DFT results

B2 GdAu
functional: LDA
volume: 22.3 Å³/atom
measured: volume = 23.19 Å³/atom (diffraction)